Calculations on tetragonal Ag2 As1 Pd2 Sb1 in P4mm, tetragonal (keeping the Rh2Pd2SbAs lattice) with hybrid DFT (HSE06) yield a computed energy gap of 0.00 eV. Calculations on PrCuO3 in R-3c (+1.12% shear strain between [11-20] and [0001]) with DFT-PBEsol yield a computed energy gap of 0.00 eV. With DFT (r2SCAN), we obtain for monoclinic Cu5 F8 In1 in C2/m, monoclinic (remark: doubtful: it relaxed to a cell whose proportions differ from the given one's by over 8%) a computed energy gap of 0.48 eV. With evGW0@r2SCAN, we obtain for tetragonal Na1 Nb1 O6 W1 in P-421m, tetragonal ((001) plane strained biaxially by -1%) a computed energy gap of 4.18 eV. Calculations on TaRe3S5Te3 in P3m1 with HSE06+D3(BJ) yield a computed energy gap of 0.00 eV. With hybrid DFT (HSE06), we obtain for trigonal Ag2 Ga2 Sc1 Sr1 in P-3m1, trigonal a computed energy gap of 0.00 eV. With DFT (LDA), we obtain for monoclinic Ge2 Ni3 Pt1 Si2 in Pm, monoclinic a computed energy gap of 0.00 eV. With HSE06+D3(BJ), we obtain for triclinic C12H10Cl2HgN2O4 in P-1, triclinic a computed energy gap of 3.41 eV. Calculations on Pd5Ag2Cu2Sn3 in Imm2 (-2.4% uniaxial strain along [001]) with hybrid DFT (HSE06) yield a computed energy gap of 0.00 eV. With DFT-PBEsol, we obtain for tetragonal As3 Ga1 In3 P1 in P4/mmm, tetragonal ((001) plane strained biaxially by -2.4%) a computed energy gap of 0.00 eV. With GW (G₀W₀@HSE06), we obtain for nitronium nitrate (nitrogen(V) oxide) (P = 2 GPa) a computed energy gap of 6.05 eV. With evGW@r2SCAN, we obtain for trigonal O6 S2 Zr1 in P-3m1, trigonal a computed energy gap of 6.90 eV. Calculations on cubic H6 In1 Li1 Rb2 in Fm-3m, cubic with DFT-PBEsol yield a computed energy gap of 0.93 eV. Calculations on tetragonal Li2 Mg1 Sn1 Te4 in I-4, tetragonal with LDA+SOC yield a computed energy gap of 0.87 eV. With PBEsol+DMFT, we obtain for Ni7Sb in Fm-3m a computed energy gap of 0.00 eV. With r2SCANh, we obtain for C12Cl8N4O2 in C2/m a computed energy gap of 1.75 eV. Calculations on Ag4Au5Zn in P2/m with HSE03+SOC yield a computed energy gap of 0.00 eV. In the lab, MnS2 (Pa-3) shows a band gap of 2.0 eV (approximate value quoted from Zhou et al.). With r2SCAN-L, we obtain for orthorhombic MnS2 (manganese disulphide) in Fmm2, orthorhombic a computed energy gap of 0.00 eV. Calculations on rhombohedral Sb4 Te3 in R-3m, rhombohedral (+3.6% shear deformation between [11-20] and [0001]) with DFT (r2SCAN) yield a computed energy gap of 0.00 eV. With DFT (r2SCAN), we obtain for tetragonal Al5 Nb1 Ni2 in I4/mmm, tetragonal a computed energy gap of 0.00 eV. Experiment gives Ca3SiO (Pnma) at ambient pressure a band gap of 0.87 eV (powder, diffuse reflectance). With DFT (LDA), we obtain for orthorhombic inverse perovskite Ca3SiO in Pnma, orthorhombic (P = 3 GPa) a computed energy gap of 0.00 eV. With hybrid DFT (HSE06), we obtain for orthorhombic Ge1 O4 V1 in Pmmm, orthorhombic (remark: doubtful) a computed energy gap of 0.89 eV. Calculations on stibivanite (Sb2VO5) in C2/c, monoclinic (spins antiparallel between neighbouring (001) planes) with HSEsol yield a computed energy gap of 3.32 eV. With DD-RSH-CAM, we obtain for CsRbPb2Br6 in P4/mmm (+2.4% shear strain between [110] and [001]) (remark: doubtful: the k-points may have missed a band edge, or a crossing of bands) a computed energy gap of 2.91 eV.